Task: estimate the TPSS result for WMo (space group R-3m) (at 12 GPa).
Answer: N(E) within ~0.2 eV of EF 0.742 states/eV per atom and average Fermi velocity 7.034 10⁵ m/s

Q: What does MACE-MPA-0 (machine-learned potential) give for MgZnTe2 (space group R3m)?
A: The atomic volume is 32.2 Å³/atom.

Task: estimate the PET-OMAD-S (machine-learned potential) result for cubic perovskite strontium titanium trioxide (-1.6% uniaxial strain along [111]).
Answer: atomic volume 11.7 Å³/atom
Experimentally, unstrained SrTiO3 (Pm-3m) has a volume of 11.91 Å³/atom (diffraction).

Q: What does PET-OMAD-S (machine-learned potential) give for GeTiCSn (space group Pmm2) (-1% biaxial strain in the (001) plane)?
A: The strain energy is 0.630 meV per atom and the average of the two in-plane principal stresses (tension taken as positive) is -0.535 GPa.

Q: What does r2SCAN give for Cu3Au-type PdCu3?
A: The lowest Γ-point phonon frequency excluding acoustic modes (imaginary reported as negative) is 150.1 1/cm.

Q: What does AM05+U give for EuPbTi2O6 (space group I-42m) (on the lattice of BaEuTi2O6)?
A: The max. atomic spin moment ms is 6.716 μ_B.

Q: What does PBEsol give for Pb2OF5 (space group C2/m)?
A: The atomic volume is 15.5 Å³/atom.

Task: estimate the HSE06@PBE result for GeHf5N8 (space group I-4).
Answer: theoretical band-gap energy 2.97 eV

Q: What does rev-vdW-DF2 give for WMo3SeTe7 (space group Pm) (+2.4% biaxial strain in the (001) plane) (remark: doubtful)?
A: The strain energy is 12.24 meV per atom.

Task: estimate the RPBE result for CsSnI2Br perovskite (space group P4/mmm).
Answer: theoretical Eg (direct) 0.363 eV
Measurements on CsSnI2Br (alloy, Pm-3m) find a band gap of 1.41 eV (film, 295 K, diffuse reflectance).

Q: What does PBE give for ScTaC2 (space group R-3m) (remark: without LO-TO splitting)?
A: The ω_max(Γ) is 705 1/cm.

Task: estimate the EAM (force field) result for Mg3PdCu8 (space group P-4m2).
Answer: atomic volume 14.7 Å³/atom

Q: What does PBEsol give for CaMn2Se3 (space group P-3m1) (remark: not the ground state)?
A: The heat of formation is -0.77 eV/atom.

Task: estimate the PBEsol result for RbFeCl4 (rubidium tetrachloroferrate(III)) (space group P4/mmm).
Answer: atomic volume 28.4 Å³/atom
In the lab, RbFeCl4 (Pnma) shows a volume of 31.08 Å³/atom (293 K, diffraction).

Q: What does PBEsol give for Mg2AsCl (space group R3m) (remark: doubtful)?
A: The C44 is 10.13 GPa, the Poisson's ratio from the Hill-averaged bulk and shear moduli is 0.384, the longitudinal sound speed in the polycrystalline material is 3.925 km s⁻¹, the transverse wave speed cT in a polycrystalline solid is 1.701 km s⁻¹ and the Debye characteristic temperature from elastic data is 193.3 K.

Q: What does PBE give for CsNaCl2 (space group R-3m)?
A: The atomic volume is 32.4 Å³/atom.

Q: What does PET-MAD-S 1.6 (machine-learned potential) give for AgZn2InSe4 (space group Pm) (-3.6% biaxial strain in the (001) plane, other dimensions held)?
A: The strain energy is 27.20 meV per atom and the average of the two in-plane principal stresses (tension taken as positive) is -5.161 GPa.

Task: estimate the PBE result for HCdOBr (space group P63mc) (remark: without LO-TO splitting).
Answer: ω_max(Γ) 3619 1/cm

Q: What does r²SCAN+D3(BJ)-ATM give for V2Mo2O11 (space group R-3m) (-1% uniaxial strain along [0001])?
A: The theoretical band-gap energy is 0.93 eV.

Q: What does PBEsol give for a 2D slab of SnPtS2Se2?
A: The cell parameter a is 3.678 Å, the unit cell dimension b is 6.356 Å, the average nearest-neighbor distance is 2.453 Å and the thickness between the outermost atoms is 2.858 Å.

Q: What does PBE give for W2MoO9 (space group Cmmm) (-0.75% uniaxial strain along [010])?
A: The strain energy is 1.027 meV per atom and the longitudinal stress in uniaxial tension (+) or compression (−) is -2.555 GPa.

Task: estimate the PET-OMAD-S (machine-learned potential) result for Ti2TaMo3 (space group Cmmm).
Answer: atomic volume 15.7 Å³/atom

Q: What does PBE0 give for Li2ZnOSe (space group P4/mmm)?
A: The theoretical band-gap energy is 1.87 eV.

Q: What does rev-vdW-DF2 give for Co2PCl (space group R3m)?
A: The theoretical band-gap energy is 0.00 eV.